Calculated properties

[r²SCAN] zirconium palladium beryllium antimonide Zr3Pd3BeSb2 [P3m1]: magnetic moment = 0.00 μB per atom
[r²SCAN] Na2CuF5 [P4/m]: maximum local magnetic moment = 1.14 μ_B, J_s = 0.00 T, ferromagnetic stabilization energy relative to the lowest competing magnetic order = -196 meV per magnetic atom
[r²SCAN] rubidium potassium iron oxide RbKFe2O4 [P21]: volumetric mass density = 3.87 g/cm³, energy relative to competing phases = 1 meV/atom, energy of cohesion = 4.58 eV/atom
[HSE] lead bismuth oxyiodide [C2/m]: ΔE_f = -1.07 eV/atom
[r²SCAN] lutetium zinc gallium oxide LuZnGaO4 [R3m]: calculated band-gap energy = 2.80 eV
[r²SCAN] intermetallic CoPd2Be3 [P4/mmm]: shear modulus μ = 114 GPa, modulus of elasticity = 286 GPa
[r²SCAN] MoLiNF5 [P-1]: mean atomic volume = 14.5 A^3/atom
[r²SCAN] intermetallic Sc2MgNi2 [P4/mbm], non-spin-polarized: ΔE_f = -0.35 eV/atom
[GGA-PBE] cesium manganese fluoride CsMnF4 [I4/mcm]: maximum local magnetic moment = 3.06 μ_B, J_s = 0.00 T, ferromagnetic stabilization energy relative to the lowest competing magnetic order = -7 meV per magnetic atom; vs experimental value: CsMnF4 (phase not stated): ordered moment 4.04 μB (powder, for Mn, neutron diffraction)
[r²SCAN] cesium cadmium aluminum selenide CsCdAlSe3 [P2221]: volumetric mass density = 4.73 g/cm³, energy relative to competing phases = 27 meV/atom
[DD-r2SCANH with spin-orbit coupling] IrSi3P3 [Cm]: calculated band-gap energy = 1.82 eV; vs experimental value: smallest direct gap 1.8 eV (powder, diffuse reflectance)
[HSE] TlMoCl6 [Cm]: calculated min. direct gap = 1.49 eV, volumetric mass density = 3.32 g/cm³
[r2SCAN+U] cobalt manganese fluoride Co2Mn3F10 [C2]: ΔE_f = -2.70 eV/atom
[GGA-PBEsol] lithium europium oxide LiEuO2 [Pnma]: ΔE(f → empty bands) in the Hubbard-I limit = 7.6 eV
[r2SCAN+U] NFO [Imma]: volumetric mass density = 5.28 g/cm³; vs experimental value: NiFe2O4 (trevorite, Fd-3m): density 5.35 g/cm³
[r²SCAN] Pa3Sb4 [I-43d]: ΔE_f = -0.66 eV/atom
[r2SCAN+rVV10] spinel cadmium ferrite [Fd-3m]: mean atomic volume = 11.7 A^3/atom
[r2SCAN+D3] ZrI3 [P63/mcm]: ΔE_f = -1.11 eV/atom; vs experimental value: formation enthalpy -431 kJ/mol, or -1.12 eV/atom (hexagonal)
[r2SCAN+rVV10] rubidium chromium chloride Rb2CrCl5 [I4mm]: calculated band-gap energy = 1.83 eV
[HSE] strontium niobium molybdenum oxide Sr2NbMoO6 [P-1]: calculated min. direct gap = 1.68 eV, volumetric mass density = 5.92 g/cm³
[r²SCAN] Be2BaB2O6 [P42/nmc]: mean atomic volume = 10.1 A^3/atom; vs experimental value: Be2BaB2O6 (Fddd): volume 10.89 Å³/atom (diffraction)
[r2SCAN+rVV10] Ba2H2Te [I4/mmm]: magnetic moment = 0.00 μB per atom
[GGA-PBE] Cr2C [Pnnm]: volumetric mass density = 6.56 g/cm³, energy relative to competing phases = -3 meV/atom, energy of cohesion = 5.48 eV/atom, Fermi-level density of states = 0.92 per eV per atom
[r²SCAN] intermetallic TiMnSn4 [P4/nbm]: shear modulus μ = 39.8 GPa, modulus of elasticity = 99 GPa